Calculated properties

TiRh₈ (space group I4/mmm, no. 139), (110) surface plane, 17.1 Å slab; r2SCAN meta-GGA; vacuum work function: 4.8 eV
La₂Pd₂Ge (space group P4/mbm, no. 127), (100) surface plane, 11.3 Å slab; MACE-MPA-0 (machine-learned potential); γ_surf: 0.9 J m-2
SrAu₂AgGe, (010)-oriented film, ~9 Å thick ({100} of the parent tetragonal lattice), outermost Ge replaced by Pb; r2SCAN meta-GGA; vacuum work function: 3.5 eV
Sr₅Ag₂In (space group Fmmm, no. 69), neutral indium vacancy, pure-element reservoirs, 32-atom supercell; MS-PBEl (remark: doubtful: it includes the strain energy of another functional's geometry); E_form: 1.6 eV
NbFeIrAl (space group F4̄3m, no. 216), (110) surface plane, 6.4 Å slab; GGA-PBEsol (remark: doubtful); vacuum work function: 4.6 eV
Al₂PAs (space group Pca2₁, no. 29), (100) surface plane, 6.8 Å slab; GGA-PBEsol; γ_surf: 0.5 J m-2
HfSnS₂Se₂ (space group C2, no. 5), neutral sulfur on the tin site, supercell size: 24 atoms; GGA-PBEsol; density of states within about 0.4 eV of the Fermi energy: 0.168 states/eV per atom
Ti₃VGe₄Si₄ (space group C2, no. 5), neutral hydrogen in an interstitial position, pure-element reservoirs, 36-atom supercell; DFT-LDA (remark: doubtful: it includes the strain energy of another functional's geometry); E_form: 0.1 eV
Fe₂Pd₈Ag (space group C2/m, no. 12), (100) surface plane, 13.2 Å slab; HSE12 (remark: doubtful: the result may have an error that comes from the set-up or the analysis); largest local magnetic moment (spin contribution): 3.899 μ_B
BaTiO₃ (barium metatitanate) (space group C2/m, no. 12), (001) surface plane, 12.1 Å slab; GAM; electron affinity: 2.4 eV; vs lab value: BaTiO3 (phase not stated): electron affinity = 3.82 eV (conduction band minimum relative to vacuum)
AgAlSe₂ (silver aluminium diselenide) (space group R3̄m, no. 166), (101̄0) surface plane, 6.4 Å slab; HSE06 hybrid DFT; calculated band gap: 0.7 eV; vs lab value: bulk AgAlSe2 (I-42d): band gap = 2.55 eV
TaMoS₃Te (space group P2/m, no. 10), indium substitutional on molybdenum, 1 of 4 replaced; rMS-RPBEl (remark: doubtful: it includes the strain energy of another functional's geometry); substitution energy E_sub: 3.3 eV
In₅GaAs₅Sb (space group Cm, no. 8), neutral arsenic vacancy (site 5 of 5), pure-element reservoirs, 36-atom supercell; r²SCAN+rVV10 (remark: doubtful: it includes the strain energy of another functional's geometry); E_form: 2.8 eV
GeSi₅ (space group P2₁/m, no. 11); HSE06 hybrid DFT; calculated band gap: 1.1 eV
PtAu (space group P4/nmm); BEEF-vdW (remark: doubtful: it includes the strain energy of another functional's geometry); heat of formation: 0.1 eV per atom
MoPd₂ (space group Cmcm, no. 63), (100) surface plane, 8.2 Å slab; r2SCAN meta-GGA; density of states within about 0.2 eV of the Fermi energy: 1.148 states/eV per atom